lithium metaborate (LiBO2) in #122 by PBE0 => volume 7.1 Å³/atom; vs expt.: LiBO2 (P21/c): volume = 9.26 Å³/atom (diffraction)
SrCaCu in #62 by DFT (PBE) => volume 33.3 Å³/atom
CsOsO3F3 in #146 by r2SCAN+rVV10 => volume 16.8 Å³/atom
GdAu6Si2 in #139 by DFT (PBE) => volume 18.6 Å³/atom
LiFeI4 in #112 by r2SCAN+rVV10 => volume 37.6 Å³/atom
HfCoAs2 in #164 by r2SCAN meta-GGA => volume 17.0 Å³/atom
K2BeS2 in P21/c by r2SCAN meta-GGA => volume 26.3 Å³/atom
Tl6ThI10 in #2 by r2SCAN+rVV10 => volume 41.8 Å³/atom
CaHo2Te4 in #166 by DFT (PBE) => volume 35.5 Å³/atom
diphosphane (P2H4) in #14 by r2SCAN+D4 => volume 13.5 Å³/atom
K2AlNbO5 in #187 by r2SCAN meta-GGA => volume 15.4 Å³/atom
LaGdAl2O6 in #155 by r2SCAN meta-GGA => volume 10.6 Å³/atom
KNaMoO4 in #143 by r2SCAN meta-GGA => volume 16.3 Å³/atom
epsilon-NiIn in #191 by r2SCAN meta-GGA => volume 17.0 Å³/atom
CsFeO2 in #92 by r2SCAN meta-GGA => volume 18.6 Å³/atom
U2ON2 in #156 by r2SCAN meta-GGA => volume 14.2 Å³/atom
K2NiF4-type Rb2MgF4 in I4/mmm by r2SCAN meta-GGA => volume 16.2 Å³/atom
Cs2InGaF6 in #225 by r2SCAN meta-GGA => volume 18.9 Å³/atom
BaCu2Se2 in #139 by r2SCAN meta-GGA => volume 21.5 Å³/atom; vs expt.: volume = 21.52 Å³/atom (diffraction)
AgBa2InTe4 in I-42m by r2SCAN meta-GGA => volume 33.8 Å³/atom
Ag2ThF6 in #189 by r2SCAN+rVV10 => volume 14.0 Å³/atom
SiHClF2 in #36 by optB86b-vdW => volume 18.4 Å³/atom
Ni2SnSeS3 in Amm2 by r2SCAN meta-GGA => volume 18.3 Å³/atom
Ta5W2Re2Sn in R-3m by r2SCAN meta-GGA => volume 17.0 Å³/atom
trirutile-type LiNbMoO6 by DFT (PBE) => volume 11.6 Å³/atom
ErCuS2 in #156 by rev-vdW-DF2 => volume 19.8 Å³/atom; vs expt.: ErCuS2 (Pnma): volume = 20.58 Å³/atom (diffraction)
ScPt2Al in #51 by r2SCAN meta-GGA => volume 15.9 Å³/atom
Ba4Mn2Fe2O9 in #3 by r2SCAN meta-GGA => volume 15.3 Å³/atom
NpOsIr in #74 by DFT (PBE) => volume 17.9 Å³/atom
Ac2FeCrO6 in #148 by r2SCAN+U => volume 12.5 Å³/atom
Co2ZrIn in #225 by DFT (PBEsol) => volume 14.8 Å³/atom
CsK2Bi in P63mc by r2SCAN+rVV10 => volume 48.3 Å³/atom